First-principles data

| crystal | symmetry | experiment | theory | remark | result |
|---|---|---|---|---|---|
| FeGa2Al6 | P-1 | - | r2SCAN | the magnetic order is undecided | maximum local moment m_max 1.70 Bohr magnetons; saturation magnetization 0.00 T; abs(P(EF)) 0.00 %; energetic preference for ferromagnetism over the lowest-lying alternative ordering -4 meV per magnetic atom |
| MnTeO3 | Pnma | - | r2SCAN+U | - | maximum local moment m_max 4.26 Bohr magnetons; saturation magnetization 0.00 T; energetic preference for ferromagnetism over the lowest-lying alternative ordering -18 meV per magnetic atom |
| K2RuCl6 | #12 | - | r2SCAN | - | maximum local moment m_max 1.34 Bohr magnetons; saturation magnetization 0.00 T |
| TbFe4Al8 | #139 | - | r2SCAN | 4f moments left out | maximum local moment m_max 2.01 Bohr magnetons; saturation magnetization 0.43 T; abs(P(EF)) 45 %; energetic preference for ferromagnetism over the lowest-lying alternative ordering 8 meV per magnetic atom |
| EuMnSbF | #129 | - | r2SCAN | the magnetic order is undecided | maximum local moment m_max 6.73 Bohr magnetons; saturation magnetization 0.00 T; energetic preference for ferromagnetism over the lowest-lying alternative ordering -163 meV per magnetic atom |
| CaNi(CO3)2 | #148 | - | r2SCAN+U | the magnetic order is undecided | maximum local moment m_max 1.73 Bohr magnetons; saturation magnetization 0.22 T; energetic preference for ferromagnetism over the lowest-lying alternative ordering 0.0 meV per magnetic atom |
| Mn2AlSi | #139 | - | r2SCAN | - | maximum local moment m_max 2.99 Bohr magnetons; saturation magnetization 0.00 T; abs(P(EF)) 0.00 %; energetic preference for ferromagnetism over the lowest-lying alternative ordering -52 meV per magnetic atom |
| YMoF6 | #148 | - | r2SCAN+U | - | maximum local moment m_max 1.76 Bohr magnetons; saturation magnetization 0.00 T; energetic preference for ferromagnetism over the lowest-lying alternative ordering -1 meV per magnetic atom |
| Ba2MnZn2As2O2 | #139 | - | r2SCAN | the magnetic order is undecided | maximum local moment m_max 4.00 Bohr magnetons; saturation magnetization 0.33 T; abs(P(EF)) 46 %; energetic preference for ferromagnetism over the lowest-lying alternative ordering -3 meV per magnetic atom |
| GeV3O9 | #15 | - | r2SCANh | the magnetic order is undecided | maximum local moment m_max 0.60 Bohr magnetons; saturation magnetization 0.06 T; energetic preference for ferromagnetism over the lowest-lying alternative ordering 1 meV per magnetic atom |
| Co2ZnSi | Fm-3m | - | r2SCAN | - | maximum local moment m_max 0.63 Bohr magnetons; saturation magnetization 0.00 T; abs(P(EF)) 0.00 %; energetic preference for ferromagnetism over the lowest-lying alternative ordering -30 meV per magnetic atom |
| Mn6ZnGeN2 | #123 | - | r2SCAN | - | maximum local moment m_max 3.21 Bohr magnetons; saturation magnetization 0.01 T; abs(P(EF)) 6 % |
| Gd3Cu3Sb4 | #220 | - | r2SCAN | the magnetic order is undecided | maximum local moment m_max 7.06 Bohr magnetons; saturation magnetization 0.37 T; energetic preference for ferromagnetism over the lowest-lying alternative ordering -8 meV per magnetic atom |
| RbCrV2O7 | P21/c | - | r2SCAN+U | - | maximum local moment m_max 2.35 Bohr magnetons; saturation magnetization 0.00 T; energetic preference for ferromagnetism over the lowest-lying alternative ordering -1 meV per magnetic atom |
| NiNb2Te2O10 | #2 | - | r2SCAN+U | - | maximum local moment m_max 1.72 Bohr magnetons; saturation magnetization 0.00 T; energetic preference for ferromagnetism over the lowest-lying alternative ordering -4 meV per magnetic atom |
| HoMn6Sn6 | #191 | ordered moment = 8.43 μB (for Ho, quoted experimental value), saturation moment per atom = 0.2508 μB (10 K, magnetization) | r2SCAN | 4f moments left out; the magnetic order is undecided | maximum local moment m_max 3.64 Bohr magnetons; saturation magnetization 0.00 T; abs(P(EF)) 0.00 %; energetic preference for ferromagnetism over the lowest-lying alternative ordering -3 meV per magnetic atom |
| D019 Ti3In | #194 | - | r2SCAN+rVV10 | - | maximum local moment m_max 0.82 Bohr magnetons; saturation magnetization 0.00 T; abs(P(EF)) 0.00 %; energetic preference for ferromagnetism over the lowest-lying alternative ordering -26 meV per magnetic atom |
| CuPdF4 | #12 | - | r2SCAN | - | maximum local moment m_max 1.37 Bohr magnetons; saturation magnetization 0.15 T; energetic preference for ferromagnetism over the lowest-lying alternative ordering -61 meV per magnetic atom |
| Tm6MnSn2S14 | P3 | - | r2SCAN | 4f moments left out; the magnetic order is undecided | maximum local moment m_max 4.22 Bohr magnetons; saturation magnetization 0.12 T; energetic preference for ferromagnetism over the lowest-lying alternative ordering -3 meV per magnetic atom |
| Sr3Cu2O5 | #71 | - | r2SCAN+U | - | maximum local moment m_max 0.54 Bohr magnetons; saturation magnetization 0.00 T; energetic preference for ferromagnetism over the lowest-lying alternative ordering -143 meV per magnetic atom |
| La3ZnSi3 | #44 | - | r2SCAN | - | maximum local moment m_max 0.20 Bohr magnetons; saturation magnetization 0.00 T; abs(P(EF)) 0.00 %; energetic preference for ferromagnetism over the lowest-lying alternative ordering -5 meV per magnetic atom |
| LiSm2FeO6 | P21/c | - | r2SCAN | 4f moments left out | maximum local moment m_max 2.37 Bohr magnetons; saturation magnetization 0.00 T; energetic preference for ferromagnetism over the lowest-lying alternative ordering -6 meV per magnetic atom |
| Ba2La3NdCu2O10 | #38 | - | r2SCAN+rVV10 | 4f moments left out; the magnetic order is undecided | maximum local moment m_max 0.61 Bohr magnetons; saturation magnetization 0.09 T; energetic preference for ferromagnetism over the lowest-lying alternative ordering 0.0 meV per magnetic atom |
| Fe8Co2Ga | #12 | - | r2SCAN | - | maximum local moment m_max 2.87 Bohr magnetons; saturation magnetization 2.21 T; abs(P(EF)) 37 %; energetic preference for ferromagnetism over the lowest-lying alternative ordering 119 meV per magnetic atom |
| CrIr3 | #187 | - | r2SCAN | - | maximum local moment m_max 2.13 Bohr magnetons; saturation magnetization 0.00 T; abs(P(EF)) 0.00 %; energetic preference for ferromagnetism over the lowest-lying alternative ordering -123 meV per magnetic atom |
| Sr4Ag3Mn2O4S4 | #72 | - | r2SCAN | - | maximum local moment m_max 3.65 Bohr magnetons; saturation magnetization 0.00 T; abs(P(EF)) 0.00 %; energetic preference for ferromagnetism over the lowest-lying alternative ordering -4 meV per magnetic atom |
| EuB2S4 | P21/c | - | r2SCAN | the magnetic order is undecided | maximum local moment m_max 6.85 Bohr magnetons; saturation magnetization 0.63 T; energetic preference for ferromagnetism over the lowest-lying alternative ordering 1 meV per magnetic atom |
| Y3VO6 | #206 | - | r2SCAN+U+rVV10 | the magnetic order is undecided | maximum local moment m_max 1.61 Bohr magnetons; saturation magnetization 0.17 T; energetic preference for ferromagnetism over the lowest-lying alternative ordering 0.0 meV per magnetic atom |
| TaCo4Ga3 | #139 | - | r2SCAN | - | maximum local moment m_max 0.84 Bohr magnetons; saturation magnetization 0.32 T; abs(P(EF)) 11 %; energetic preference for ferromagnetism over the lowest-lying alternative ordering 8 meV per magnetic atom |
| Ti4CoBi2 | #140 | - | r2SCAN | the magnetic order is undecided | maximum local moment m_max 0.40 Bohr magnetons; saturation magnetization 0.00 T; abs(P(EF)) 0.00 %; energetic preference for ferromagnetism over the lowest-lying alternative ordering -4 meV per magnetic atom |
| MgFe2Mo2O8Cl2 | #12 | - | r2SCAN | - | maximum local moment m_max 3.31 Bohr magnetons; saturation magnetization 0.00 T; energetic preference for ferromagnetism over the lowest-lying alternative ordering -34 meV per magnetic atom |
| Ag4Mn3O8 | #155 | - | r2SCAN | - | maximum local moment m_max 2.51 Bohr magnetons; saturation magnetization 0.60 T; energetic preference for ferromagnetism over the lowest-lying alternative ordering 2 meV per magnetic atom |